Computed values

Task: estimate the r2SCAN+rVV10 result for Bi₂SiSe₄ [R3m].
Answer: ΔHf -0.25 eV per atom

Task: estimate the r²SCAN result for CaGaO(BO₃) [Ccc2].
Answer: density 3.26 g cm⁻³, ΔE vs. competing phases 12 meV per atom and atomization energy per atom 5.89 eV per atom

Task: estimate the at 0 K, r2SCAN result for Zn₃Al₂Te₆ [C2].
Answer: maximum clamped Pockels coefficient r^S 4.21 pm/V, clamped (n³r)_max 85.2 pm/V and max. n³r^S/ε (ε parallel to the field) 8.47 pm/V

Task: estimate the r2SCAN+rVV10 result for Cs₂CdGeTe₄ [I4̄2m].
Answer: ΔHf -0.76 eV per atom

Q: What does r²SCAN give for Tb₂Co₂Tl [Cmmm]?
A: The shear modulus is 37 GPa and the Young's modulus is 95 GPa.

Task: estimate the Meep, on r2SCAN+rVV10 result for Y₂SiP [Cmcm].
Answer: extinction ratio of the wire grid at 193 nm 21.2 dB and WGP transmittance at 193 nm 29 %

Task: estimate the r2SCANh result for ordered ZnGe₀.₅Si₀.₅P₂ [I4̄].
Answer: calculated bandgap energy 1.91 eV

Task: estimate the G₀W₀@r2SCAN result for Ti₃Tl [I4/mmm].
Answer: G0W0 electron lifetime at 2 eV 3.8 fs, inelastic mean free path of electrons at 2 eV from one-shot GW 0.6 nm, inelastic mean free path of electrons at 5 eV from one-shot GW 0.4 nm, G0W0 hole lifetime at 2 eV 3.0 fs and hole IMFP at 2 eV (G0W0) 1.0 nm

Q: What does r²SCAN give for RbMn₂Se₄ [P2/m] (remark: the magnetic order is undecided)?
A: The maximum on-site magnetic moment is 3.74 μ_B, the saturation magnetisation μ_0M_s is 0.42 T, the absolute DOS spin polarization at EF is 100 % and the energetic preference for ferromagnetism over the lowest-lying alternative ordering is 0.0 meV per magnetic atom.

Q: What does r²SCAN give for LaB₂C₂ [P4/mbm]?
A: The shear modulus is 120 GPa and the Young's modulus is 292 GPa.

Q: What does HSE give for Sm₆MgGe₂S₁₄ [P3] (remark: without spin-orbit coupling)?
A: The electron Fermi-surface complexity factor calculated with the HSE06 hybrid functional is 1.9, the HSE06 electron effective mass along the lightest direction is 0.59 m_e, the largest principal electron effective mass (HSE06) is 1.00 m_e, the min[E_CB2(k) − E_CB1(k)] for k near the CBM (HSE06) is 0.35 eV, the assured electron complexity factor (HSE06) is 1.9 and the assured DOS mass md* for electrons from HSE06 is 1.26 m_e.

Task: estimate the r2SCAN+rVV10 result for Bi₃AlS₆ [P2₁/m].
Answer: net spin moment 0.00 Bohr magnetons per atom

Task: estimate the HSE result for NaNbN₂ [R3̄m].
Answer: calculated bandgap energy 1.91 eV

Q: What does r²SCAN give for La₃BiS₆ [R3̄]?
A: The ΔHf is -1.95 eV per atom.

Q: What does the Boltzmann equation for a metal (on r2SCAN's electron-phonon coupling, with PBEsol's spin-orbit correction) give for ThAuAl2 [Cmcm]?
A: The electron λ_mfp (300 K, r2SCAN, any SOC correction applied) is 7.3 nm, the ρph(300 K) is 28.19 uOhm cm, the electrical resistivity of a square nanowire 8 nm wide at 300 K (r2SCAN, with any SOC correction) is 40.4 uOhm cm, the τ_Drude (300 K, r2SCAN, SOC-corrected where applicable) is 11.8 fs, the resistivity along the most resistive direction divided by that along the least resistive (r²SCAN, any spin-orbit correction included) is 2.15 and the electrical resistivity due to phonon scattering at 300 K in the direction of highest conductivity (r²SCAN plus any spin-orbit coupling correction) is 22.64 uOhm cm.

Task: estimate the r²SCAN result for BeGeN₂ [Pna2₁] (temperature: 300, carriers: holes, doping: 19).
Answer: calculated band gap including spin-orbit coupling 4.14 eV
Experimentally, BeGeN2 (Pmc21) has a band gap of 4.9 eV (powder, diffuse reflectance).

Task: estimate the r2SCAN+rVV10 result for KAgZrTe₃ [Cmcm].
Answer: compression modulus 30 GPa

Task: estimate the r2SCAN+U result for layered LiCrO₂ [R3̄m].
Answer: volume per atom 8.7 Å³ per atom
Experimentally, it has a volume of 8.76 Å³/atom (diffraction).

Q: What does r²SCAN give for half-Heusler MgCuBi [F-43m]?
A: The volume per atom is 21.4 Å³ per atom.

Q: What does linear response in r2SCAN give for Na₂Pd₆P [Fm3̄m]?
A: The λ is 0.21.

Task: estimate the G0W0 with spin-orbit coupling result for Nb2Sb4O11 [P-1].
Answer: calculated bandgap energy 4.07 eV

Task: estimate the r²SCAN result for ordered Ga₀.₂₅Al₀.₇₅N [Pm].
Answer: electronic contribution to the dielectric constant 4.47, lowest zone-center optical phonon frequency 181 cm^-1, frequency of the highest optical mode at the Γ point (LO–TO splitting included) 884 cm^-1 and mean infrared-active phonon frequency 626 cm^-1

Q: What does r²SCAN give for the (101) surface of Gd₂AsO₅ [P4/n]?
A: The surface energy γ is 0.86 J/m².

Q: What does r²SCAN give for the (111) surface of Fe₆SiB₂ [Immm]?
A: The surface energy γ is 2.12 J/m².

Q: What does r²SCAN give for VSCl [Pmmn]?
A: The ΔHf is -1.36 eV per atom.

Q: What does r²SCAN give for HgBiP [P3m1]?
A: The second-highest principal plasma energy divided by the highest is 0.84, the total solar absorptance of a smooth, flat surface is 39 %, the luminous transmittance in daylight (10 nm film) is 10 %, the negative of the ratio of the real to the imaginary part of the permittivity at 633 nm is 0.00, the spectral reflectance at 633 nm is 62 % and the difference in %R between polarizations (λ = 633 nm) is 8 points.

Task: estimate the DD-r2SCANH with spin-orbit coupling result for BaLa₂ZnO₅ [I4/mcm].
Answer: offset of the lowest direct gap above the band gap computed with DD-r²SCANH 0.34 eV

Task: estimate the r2SCAN+rVV10 result for the (201̄) surface of BiFeO [P2/c] (remark: perhaps lowered by a distortion).
Answer: surface energy γ 0.54 J/m²

Task: estimate the r2SCAN, with independent particles result for Zr₃Ni₄Si₄ [Immm].
Answer: extinction coefficient k of the film at 193 nm 2.31, Re(ñ) of the film at 193 nm 1.87 and film thickness required to reach an optical density of 3 at 193 nm 46 nm

Q: What does r²SCAN give for HfRhPd4 [Cmmm]?
A: The volume per atom is 15.4 Å³ per atom.

Task: estimate the r²SCAN result for the (201̄) surface of Mg₂TeO₅ [C2/c].
Answer: surface energy γ 1.39 J/m²

Q: What does r²SCAN give for ordered CdGeAs₀.₅P₁.₅ [C2]?
A: The EPC constant λ at a p-type doping level of 0.05 holes/atom (r2SCAN) is 0.274, the logarithmic average phonon frequency ω_log at 0.05 holes per atom in r2SCAN is 14.8 meV, the anisotropic Tc at a doping of 0.05 holes per atom (r2SCAN) is 0.0 K and the SC transition temperature (r2SCAN, hole-doped, 0.05 h⁺/atom) is 0.0 K.